BiIn2GaS6 [P21/m, no. 11] by r²SCAN+rVV10 -> total magnetic moment per atom 0.00 Bohr magnetons per atom
LiCo2BS4 [Pmn21, no. 31] by r2SCAN meta-GGA -> largest atomic magnetic moment 2.22 μ_B, μ_0M_s 0.00 T, energy change from FM to the most stable non-FM ordering -115 meV per magnetic atom
Ca2Ni3Si8 [Amm2, no. 38] by r2SCAN meta-GGA -> total magnetic moment per atom 0.00 Bohr magnetons per atom
CsBaBi [Pnma, no. 62] by DFT (PBE) -> total magnetic moment per atom 0.00 Bohr magnetons per atom
Na2AgFeCl6 [P21/c, no. 14] by r²SCAN+U+rVV10 -> cell volume per atom 21.7 Å³ per atom
NiSO4 [Cmcm, no. 63] by r²SCAN+rVV10 -> largest atomic magnetic moment 1.68 μ_B, μ_0M_s 0.00 T, energy change from FM to the most stable non-FM ordering -17 meV per magnetic atom [measured: ordered moment = 2.1 μB (orthorhombic, for Ni, 4.2 K)]
UAuBi2 [P4/nmm] by r2SCAN meta-GGA -> total magnetic moment per atom 0.00 Bohr magnetons per atom [measured: saturation moment per atom = 0.3125 μB (1.8 K, spontaneous magnetization along the easy axis)]
Zr2O3 [Pnma, no. 62], non-spin-polarized by DFT (PBE) -> cell volume per atom 11.3 Å³ per atom
LiEuCl3 [Cmcm] by r2SCAN meta-GGA -> D_calc 3.98 g/cc, formation energy ΔE_cp relative to the most competing phases 10 meV atom⁻¹, cohesive energy (E_coh) 4.00 eV atom⁻¹
NaScAs2O7 [C2, no. 5] by r2SCAN meta-GGA -> D_calc 3.81 g/cc, formation energy ΔE_cp relative to the most competing phases -31 meV atom⁻¹, cohesive energy (E_coh) 4.91 eV atom⁻¹
TiOCl2 [Imm2, no. 44] by r²SCAN+rVV10 -> ΔH_f -2.36 eV atom⁻¹
Al2SiCN2 [R3m] by HSE06 hybrid DFT -> calculated band gap 3.11 eV